First-principles data

orthorhombic ordered W0.75Mo0.25 (Ama2); rMS-RPBEl (remark: doubtful); electronic density of states near the Fermi level (within about 0.2 eV): 0.347 states/eV per atom
hexagonal SrPd2Al3 (P6/mmm), constrained to the SrCu2Al3 lattice; AM05; electronic density of states near the Fermi level (within about 0.2 eV): 0.603 states/eV per atom
D022 VNi3; optB88-vdW; electronic density of states near the Fermi level (within about 0.2 eV): 0.684 states/eV per atom; mean Fermi velocity ⟨vF⟩: 2.693 10⁵ m/s
trigonal Ta4NbVC3 (P3m1); r²SCAN+SOC (remark: doubtful: the k-mesh, or the interpolation on it, may be too coarse); electronic density of states near the Fermi level (within about 0.2 eV): 0.268 states/eV per atom
cubic PdSn2 (Fm-3m); HSE06 hybrid DFT; electronic density of states near the Fermi level (within about 0.2 eV): 0.324 states/eV per atom; mean Fermi velocity ⟨vF⟩: 11.59 10⁵ m/s; shear modulus (VRH average): 24.31 GPa; VRH-averaged elastic modulus E: 66.74 GPa; C11: 121.3 GPa; C12: 70.38 GPa
MnPd2In (Fm-3m), at 5 GPa; DFT-LDA; electronic density of states near the Fermi level (within about 0.2 eV): 0.484 states/eV per atom; mean Fermi velocity ⟨vF⟩: 6.410 10⁵ m/s; spin polarisation near the Fermi level: -25.03 %; highest spin moment of any atom: 3.736 Bohr magnetons; vs observed: MnPd2In (Fm-3m) at ambient pressure: ordered moment = 4.3 μB (powder, for Mn, neutron diffraction)
hexagonal V4ZnC2P (P-6m2), constrained to the V4AlC2P lattice; DFT (PBEsol); electronic density of states near the Fermi level (within about 0.2 eV): 0.461 states/eV per atom
tetragonal ScRhGa5 (P4/mmm); MS1; electronic density of states near the Fermi level (within about 0.2 eV): 0.294 states/eV per atom
tetragonal CoInSn4 (P4/mmm); rMS-RPBEl; electronic density of states near the Fermi level (within about 0.2 eV): 0.641 states/eV per atom
trigonal ordered Ga0.25Al0.75As (P-3m1); DFT-LDA; electronic density of states near the Fermi level (within about 0.2 eV): 0.294 states/eV per atom
orthorhombic Mg2ZnIn (Cmmm), constrained to the Mg2AuIn lattice; r2SCAN meta-GGA; electronic density of states near the Fermi level (within about 0.2 eV): 0.372 states/eV per atom; Drude ħω_p (rms average over x, y and z): 9.041 eV; orientation-averaged ρλ product: 8.445 10⁻¹⁶ Ω m²
cubic ScTiNi4 (F-43m); HSE03; electronic density of states near the Fermi level (within about 0.2 eV): 0.654 states/eV per atom
BaCaSb (P4/nmm); DFT-LDA (remark: doubtful: the average over energy may be far from the value at the Fermi level itself, and can even change the other way); electronic density of states near the Fermi level (within about 0.2 eV): 1.606 states/eV per atom
hexagonal Ca3Al4Sn2 (P-62m); r²SCAN+rVV10 (remark: doubtful); electronic density of states near the Fermi level (within about 0.2 eV): 0.291 states/eV per atom
rhombohedral In4BSb5 (R3m); HSE06 hybrid DFT; electronic density of states near the Fermi level (within about 0.2 eV): 0.047 states/eV per atom
rhombohedral MoI6 (R-3), at 8 gigapascals; vdW-DF3-opt2; electronic density of states near the Fermi level (within about 0.2 eV): 0.579 states/eV per atom